Calculated properties

AgNiAsI [R3m] by DFT-PBE → average DOS within approximately ±0.2 eV of the Fermi level 0.660 states/eV per atom, Fermi velocity averaged over the Fermi surface 3.711 10⁵ m/s
GaSe, 2D sheet, biaxial in-plane strain ε = -1.2% by HSE06@PBE → EA 3.15 eV
CSi7 [R3], -1.5% uniaxial strain along [11-20], other dimensions held by GFN1-xTB (tight binding) → average DOS within approximately ±0.2 eV of the Fermi level 0.154 states/eV per atom, energy relative to the unstrained structure 2.014 meV/atom, uniaxial stress (tension positive) -2.408 GPa
Ti2SrBaO6 [Cm, #8], (010) in-plane biaxial strain of +1.6% by MACE-MPA-0 (machine-learned potential) → atomic volume 13.2 Å³ per atom
InBr, 2D sheet by DFT-PBEsol → E_vac − E_VBM 4.96 eV
rutile TiO2, (001) in-plane biaxial strain of +2.4% by Buckingham (force field) → atomic volume 10.5 Å³ per atom [measured: unstrained TiO2 (P42/mnm): volume 10.39 Å³/atom (300 K, diffraction)]
InTe, 2D sheet by DFT-PBE → EA 4.09 eV
WCdSr2S6 [I4/m, #87] by DFT (LDA) → average DOS within approximately ±0.2 eV of the Fermi level 0.242 states/eV per atom
Sn2Si7C [P1, #1] by SevenNet-l3i5 (machine-learned potential) (remark: doubtful: it relaxed to a cell whose proportions differ from the given one's by over 8%) → Hill shear modulus 28.59 GPa, Young's modulus E in the Hill approximation 75.72 GPa, isotropic Poisson ratio (VRH) 0.325, speed of sound (longitudinal, polycrystalline) 5.486 km s⁻¹, polycrystalline shear wave velocity 2.796 km s⁻¹, θD from the mean sound velocity 342.2 K
MoTaSe4, 2D sheet, -1% in-plane uniaxial strain perpendicular to the shortest lattice vector by PET-OMat-S (machine-learned potential) → energy relative to the unstrained structure 0.574 meV/atom, σ2D (uniaxial, tensile positive) -0.542 N/m
hexagonal MoSi2 by DFT-r2SCAN → atomic volume 13.3 Å³ per atom [measured: MoSi2 (I4/mmm): volume 13.42 Å³/atom (diffraction)]
MoHfN2 [P3m1, #156] by DFT-PBEsol → average DOS within approximately ±0.4 eV of the Fermi level 0.364 states/eV per atom